With r²SCAN, we obtain for BaIrRhB2 (I-4m2) a density of states within about 0.2 eV of the Fermi level of 0.221 states/eV per atom, a Drude plasma energy (mean over directions) of 2.738 eV, a Drude plasma energy (in the basal plane) of 2.942 eV, a Drude plasma energy (along c) of 2.273 eV, a resistivity times mean free path, ρλ (mean over directions) of 32.56 10⁻¹⁶ Ω m² and a resistivity times mean free path, ρλ (in the basal plane) of 28.26 10⁻¹⁶ Ω m².

With r²SCAN, we obtain for Ba2AuP (R-3m) a density of 5.682 g/cm³, a mean distance to the nearest neighbour of 3.262 Å, a lattice constant a of 4.704 Å, a lattice constant c of 22.99 Å and a shortest distance from Au to another atom of 3.464 Å.

In the lab, GaP0.40Sb0.60 (alloy, zinc blende, F-43m) shows a band gap of 1.04 eV (film, 300 K, spectroscopic ellipsometry). Calculations on Ga5P2Sb3 (I-4m2) (on the lattice of Al5P2Sb3) with HISS yield a calculated smallest direct gap of 1.056 eV.

Calculations on RbK2P (Fm-3m) with MACE-MPA-0+D3(BJ) (machine-learned potential) yield a bulk modulus of 30 GPa.

Calculations on Pb5SnTe6 (C2/m) (+2.25% biaxial strain in the (100) plane) with r2SCAN+rVV10 yield an energy relative to the unstrained cell of 6.604 meV/atom and a mean in-plane stress, positive in tension of 1.362 GPa.

With evGW0@r2SCAN, we obtain for KNbO3 (Amm2) a calculated band gap of 3.69 eV.

Calculations on K2AuBr2Cl2 (Cmmm) with HSE06 yield a transverse speed of sound in a polycrystal of 1.295 km/s and an elastic Debye temperature of 134.1 K.

With rev-vdW-DF2, we obtain for SbSBr (P3m1) (remark: without LO-TO splitting) a highest zone-center phonon frequency of 270 cm-1.